Simulation summary

We ran DFT (PBEsol) on YGaO₃ (yttrium gallium oxide) (#12) and found that its min. internuclear distance is 1.819 Å.
When Nb₄W₂Ta₃Mo intermetallic (#38) is calculated with PET-OMat-S (machine-learned potential), the atomic volume is 17.5 Å³/atom.
When tungsten-site tantalum in a sheet of WCu₂P₂Cl₂ (1-in-4 replacement) is calculated with DFT (PBEsol), the substitutional energy is -0.97 eV.
We ran DFT (r2SCAN) on a 2D sheet of 2H-WTe₂ (3 monolayers) and found that its ionisation energy is 4.74 eV.
When the (0 1 0) facet of CdZnO₂ (cadmium zinc oxide) (#8) (thickness t = 6.8 Å) is calculated with DFT (LDA), the ionisation energy is 6.16 eV.
When Li2CuO2 (Immm) is measured, the volume is 9.62 Å³/atom (diffraction). We ran DFT (PBEsol) on Li₂CuO₂ (lithium copper oxide) (#71) and found that its atomic volume is 9.7 Å³/atom.
When In9Ga3Se6TeS5 (P31m) is calculated with PET-OMat-S (machine-learned potential) (remark: doubtful: it includes the strain energy of another functional's geometry), the E_f is -0.50 eV per atom.
When selenium-site antimony (site 1 of 4) in Ga₆In₆TeS₂Se₉ (#157) (1-in-9 replacement) is calculated with PBE+D3(BJ), the unit-cell parameter a is 6.796 Å, the length of lattice vector c is 16.43 Å, the average bond length at the dopant site (3 nearest neighbors) is 2.765 Å and the volume change per atom is 0.909 %.